HSE06+D3 gives BiSe3Si (P-31m, trigonal) (keeping the SiBiTe3 lattice) a calculated energy gap of 1.19 eV. LMBJ predicts that O4SbSc (Cmmm, orthorhombic) (+0.8% strain applied along the [010] axis) has a calculated energy gap of 3.44 eV. rVV10 gives Se4O9 (R-3) (-3% biaxial strain in the (0001) plane) a calculated energy gap of 1.38 eV. AM05 gives AlN4Sc2Y (R-3m, rhombohedral) (biaxial ε_∥ = -0.8%, (10-10) plane) (remark: doubtful: the gap is so narrow that the bands may be crossed or inverted) a calculated energy gap of 0.03 eV. DFT-PBEsol predicts that Ag2CdSe2SnTe2 (Fmm2, orthorhombic) has a calculated energy gap of 0.00 eV. Experiment gives Si0.8Ge0.2 (alloy, amorphous) an optical gap of 1.62 eV (film, hydrogenated (a-Si1-xGex:H), glow discharge). hybrid DFT (HSE06) gives GeSi4 (C2/m, monoclinic) a calculated energy gap of 1.13 eV. DFT (LDA) predicts that AsB4N2P (P3m1, trigonal) (3 GPa) has a calculated energy gap of 0.00 eV. DFT-PBEsol predicts that Ge3Pd4Si (Pmm2, orthorhombic) has a calculated energy gap of 0.00 eV. As measured, As2Cd (I4122) has a band gap of 1.0 eV (tetragonal). TASK predicts that As2Cd (I4_122, tetragonal) has a calculated energy gap of 0.97 eV. hybrid DFT (HSE06) predicts that Zr2Si3C4Ge (I-4m2) has a calculated energy gap of 0.00 eV. DFT-PBEsol gives CaGeO7SiZr (P1, triclinic) a calculated energy gap of 4.51 eV. hybrid DFT (HSE06) predicts that NbO4Sb4Ta3 (P1, triclinic) has a calculated energy gap of 0.00 eV. r2SCAN+D3(BJ) predicts that H4NI (P4/nmm) has a calculated energy gap of 4.25 eV. HSE12 predicts that Rb2LiAlF6 (Fm-3m) has a calculated energy gap of 10.61 eV. DFT (r2SCAN) gives NaAgYInI6 (R3) (+2% biaxial strain in the (0001) plane, other dimensions held) a calculated energy gap of 2.73 eV. Experiment gives Mg3N2 (Ia-3) a band gap of 2.8 eV. SCAN+rVV10 predicts that Mg3N2 (P6_3/mmc, hexagonal) has a calculated energy gap of 1.94 eV. hybrid DFT (HSE06) predicts that TiIrZnAl (F-43m) (-1% uniaxial strain along [111]) has a calculated energy gap of 0.71 eV. HSE12s gives Al4Nb2Y (I4/mmm, tetragonal) a calculated energy gap of 0.00 eV. DSH+SOC predicts that Cl4Rb3Tl (I4/mmm, tetragonal) has a calculated energy gap of 5.80 eV. DFT (r2SCAN) predicts that CdCuSb2 (Amm2) has a calculated energy gap of 0.00 eV. Measurements on Au0.5Pt0.5 (alloy) find a band gap of 0 eV (metallic, no gap). DFT-PBEsol gives AuPt (P-6m2, hexagonal) a calculated energy gap of 0.00 eV. DFT (r2SCAN) predicts that CNNaO (R-3, rhombohedral) (4 GPa) has a calculated energy gap of 5.34 eV. Experimentally, Cd0.8Zn0.2Te (alloy, F-43m) has an optical gap of 1.57 eV (300 K, transmission cut-on energy, optical transmission). hybrid DFT (HSE06) gives Cd4Te5Zn (R3m, rhombohedral) a calculated energy gap of 1.52 eV. LDA+SOC gives BaAg2Pb2 (I4/mmm) a calculated energy gap of 0.00 eV. evGW0@r2SCAN gives KAgF2 (P63/mmc) a calculated energy gap of 4.94 eV. HISS predicts that Ca3GaZn2 (P4/mmm, tetragonal) (+1% biaxial strain parallel to (100), zero out-of-plane strain) has a calculated energy gap of 0.00 eV. When IrSbTi (F-43m) is measured, the optical gap is 2.4 eV (diffuse reflectance). hybrid DFT (HSE06) gives half-Heusler IrSbTi a calculated energy gap of 1.74 eV. HISS gives Sn2GeSi5 (Pm) a calculated energy gap of 0.66 eV. hybrid DFT (HSE06) gives Pd5Sn (R32, rhombohedral) (keeping the Au5Sn lattice) a calculated energy gap of 0.00 eV. hybrid DFT (HSE06) gives Ag4Te4Ti (I-42m, tetragonal) a calculated energy gap of 1.56 eV. When Si0.5Ge0.5 (alloy, amorphous) is measured, the optical gap is 1.43 eV (film, hydrogenated a-Si,Ge:H, about 50 at.% Ge, magnetron sputtered, Tauc plot). hybrid DFT (HSE06) gives SiGe (P3m1) a calculated energy gap of 0.96 eV. DFT-PBEsol gives HfPbZr (P4/nmm, tetragonal) (keeping the HfZrSn lattice) a calculated energy gap of 0.00 eV.